Task: estimate the PBEsol result for Bi2MnFeO6 in R3 (-1% biaxial strain in the (0001) plane).
Answer: net magnetization 0.7 Bohr magnetons per atom

Q: What does r2SCAN+D3(BJ) give for PtTe in R-3m, No. 166 (-3.6% biaxial strain in the (10-10) plane, other dimensions held)?
A: The D(E) averaged from about 0.2 eV below to about 0.2 eV above EF is 0.441 states/eV per atom, the avg. Fermi velocity vF is 9.022 10⁵ m/s, the strain energy is 32.83 meV atom⁻¹ and the direction-averaged in-plane stress σip (positive for tension) is -7.148 GPa.

Q: What does LDA give for 1T-hafnium diselenide?
A: The calculated min. direct gap is 1.267 eV.
Experimentally, HfSe2 (P-3m1) has a smallest direct gap of 2.02 eV (1T, reflectivity).

Task: estimate the PBE result for Cd2SSe in P3m1 (-0.75% uniaxial strain along [0001]).
Answer: strain energy 0.354 meV atom⁻¹ and stress along the uniaxial loading direction (positive for tension) -0.435 GPa

Task: estimate the LDA result for InGaPSb in Pm (+1.5% biaxial strain in the (001) plane, other dimensions held).
Answer: D(E) averaged from about 0.2 eV below to about 0.2 eV above EF 0.089 states/eV per atom

Task: estimate the PBE result for brookite titanium dioxide in Pbca, No. 61 (+3.6% shear strain between [010] and [001]).
Answer: strain energy 3.068 meV atom⁻¹ and shear stress τ 2.474 GPa

Task: estimate the HSE06@PBE result for a 2D slab of InSe (indium monoselenide) (+1.6% uniaxial strain in its plane, at right angles to a shortest lattice vector, other dimensions held).
Answer: electron affinity (EA) 4.5 eV

Task: estimate the PBE result for MnAl (manganese aluminum) in Pm-3m, No. 221 (remark: not the ground state).
Answer: largest single-site spin moment (m_max) 2.294 Bohr magnetons
Measurements on MnAl (τ, P4/mmm) find an ordered moment of 1.94 μB (for Mn).